Computed values

ScLu3Zr2 (space group P-62m) | r2SCAN+SOC | volume: 26.0 Å³/atom
PdNiAgIn2 (space group P3m1), P = 12 GPa | DFT-PBEsol | volume: 16.3 Å³/atom
ordered In0.5Ga0.5N (space group P3m1) | PET-OMAD-S (machine-learned potential) | volume: 13.4 Å³/atom
MnRhSb (space group F-43m) | DFT-PBEsol | volume: 18.0 Å³/atom; vs experimental value: volume 19.34 Å³/atom (diffraction)